crystal & space group & system & experimental value & functional & remark & result \\
\hline
Ga3AlN4 & P-43m & +2.4% biaxial strain in the (001) plane & - & DFT (r2SCAN) & - & ρ_calc 5.322 g/cc; nearest-neighbor distance averaged over all atoms 1.928 angstrom; smallest first-neighbour distance of nitrogen 1.905 angstrom; largest N–ligand distance in the first coordination shell 1.965 angstrom; strain perpendicular to the (001) plane -2.765 % \\
2H-tungsten telluride & - & - & - & hybrid DFT (HSE06) & - & theoretical lowest direct band-gap energy E_dir 1.342 eV \\
cubic NiAg7 & Fm-3m, no. 225 & - & - & EAM (force field) & without LO-TO splitting & maximum zone-center phonon frequency (no LO-TO splitting) 192 cm-1 \\
YScO2 & R-3m & at 12 GPa & - & SevenNet-0 (machine-learned potential) & without LO-TO splitting & maximum zone-center phonon frequency (no LO-TO splitting) 689 cm-1 \\
tetragonal ScZrCoZn & P4mm, no. 99 & - & - & WC & - & magnetization M 0.1 μB per atom \\
Li2TlAsTe4 & I-42m & - & - & DFT (r2SCAN) & - & atomic volume 32 A^3/atom \\
tetragonal BaMgIn3 & I-4m2, no. 119 & +1% (001) biaxial strain & - & LDA (VWN) & - & near-Fermi-level density of states (DOS, window half-width ≈ 0.2 eV) 0.362 states/eV per atom \\
rhombohedral Al5P3Sb2 & R3m, no. 160 & - & - & DFT (r2SCAN) & - & atomic volume 24 A^3/atom \\
trigonal HfNb2Ru3N6 & P312, no. 149 & - & - & DFT (LDA) & - & atomic volume 10 A^3/atom \\
Au3NbSe2Te2 & Cmm2 & - & - & DD-r2SCANH & - & theoretical band-gap energy 1.5 eV \\
orthorhombic La3Cd2Sn2 & Immm, no. 71 & - & - & DFT (r2SCAN) & - & ρ_calc 6.697 g/cc; nearest-neighbor distance averaged over all atoms 3.046 angstrom; lattice parameter along the a axis 4.610 angstrom; cell length b 4.649 angstrom; lattice parameter c 20.34 angstrom; avg. distance from Cd to its 3 NNs 2.797 angstrom \\
monoclinic Ba4RhAsCl2 & P2/m, no. 10 & - & - & DFT (r2SCAN) & - & atomic volume 35 A^3/atom \\
LaPdNiZn & R3m & - & - & HSE12s & - & theoretical band-gap energy 0.0 eV \\
orthorhombic Ca2MgO3 & Immm, no. 71 & P = 1.5 GPa & - & DFT (LDA) & - & atomic volume 12 A^3/atom \\
monoclinic HfZr2S2Se2Te2 & Cm, no. 8 & +2.4% (001) biaxial strain & - & rVV10 & - & near-Fermi-level density of states (DOS, window half-width ≈ 0.2 eV) 0.132 states/eV per atom; strain energy per atom 5.611 meV/atom; average of the two in-plane principal stresses (tension taken as positive) 1.332 GPa \\
rhombohedral SrPdNiZn & R3m, no. 160 & - & - & MS2 & - & theoretical band-gap energy 0.0 eV \\
tetragonal Cs2SeF2Cl4 & I4/mmm, no. 139 & uniaxially strained by +1.5% along [110] & - & SG4 & - & average electronic part of the relative permittivity 2.935; directionally averaged long-wavelength refractive index 1.713 \\
CuS & P63mc & - & CuS (hexagonal, P63/mmc): highest zone-centre phonon = 474 cm⁻¹ (film, Raman spectroscopy) & DFT (r2SCAN) & without LO-TO splitting & maximum zone-center phonon frequency (no LO-TO splitting) 328 cm-1 \\
TaVTi4Ga2 & I4/mmm & +1% biaxial strain in the (001) plane & - & DFT (r2SCAN) & without LO-TO splitting & maximum zone-center phonon frequency (no LO-TO splitting) 278 cm-1 \\
orthorhombic arsenic selenide & Pnma, no. 62 & lattice parameters set to As2S3 values & unstrained As2Se3 (phase not stated): smallest direct gap = 2.0 eV (single crystal, 300 K, optical absorption) & rVV10 & - & theoretical lowest direct band-gap energy E_dir 0.749 eV \\
orthorhombic Y2ScInN4 & Cmmm, no. 65 & uniaxially strained by -1% along [010] & - & optB88-vdW & - & theoretical band-gap energy 0.8 eV \\
tetragonal CdBeSe2 & I-42d, no. 122 & - & - & AK13 & - & average electron effective mass 0.27 m_0 \\
monoclinic Na2MgHfTe4 & P2/m, no. 10 & - & - & PET-OMAD-S (machine-learned potential) & - & lowest Γ-point phonon frequency excluding acoustic modes (imaginary reported as negative) 36.62 cm-1 \\
δ-Al3Ni2 & - & -3% axial strain along [11-20] at fixed cross-section & - & HISS & without LO-TO splitting & maximum zone-center phonon frequency (no LO-TO splitting) 406 cm-1 \\
tetragonal beryllia & P4_2/mnm, no. 136 & - & BeO (wurtzite, P63mc): formation enthalpy = -609.6 kJ/mol (298 K) & hybrid DFT (HSE06) & - & E_form -2.9 eV/atom \\
trigonal Na2LiRhH6 & P-3m1, no. 164 & -0.8% (0001) biaxial strain & - & AM05 & - & lowest Γ-point phonon frequency excluding acoustic modes (imaginary reported as negative) 133.4 cm-1 \\
trigonal SrLaAg2Sb2 & P-3m1, no. 164 & lattice parameters set to SrLaPd2Sb2 values & - & hybrid DFT (HSE06) & without LO-TO splitting & maximum zone-center phonon frequency (no LO-TO splitting) 203 cm-1 \\
orthorhombic TaNbGe & Fmmm, no. 69 & lattice parameters set to TaNbSi values & - & SevenNet-l3i5 (machine-learned potential) & without LO-TO splitting & maximum zone-center phonon frequency (no LO-TO splitting) 318 cm-1 \\
hexagonal LiVTe2 & P6_3/mmc, no. 194 & - & - & DFT-PBEsol & - & elastic modulus C13 31.05 GPa; elastic modulus C33 78.77 GPa; elastic modulus C44 33.28 GPa; ν_VRH 0.232; longitudinal sound velocity v_l (polycrystalline) 4.009 km s⁻¹; speed of sound (shear waves, polycrystal) 2.369 km s⁻¹ \\
monoclinic Ag3Sb11 & Cm, no. 8 & - & - & HSEsol & - & theoretical band-gap energy 0.9 eV \\
trigonal NaLuTe2 & P-3m1, no. 164 & - & - & PBE0 & - & theoretical lowest direct band-gap energy E_dir 3.572 eV \\
rhombohedral InAlSb2 & R3m, no. 160 & - & - & hybrid DFT (HSE06) & - & theoretical lowest direct band-gap energy E_dir 1.066 eV \\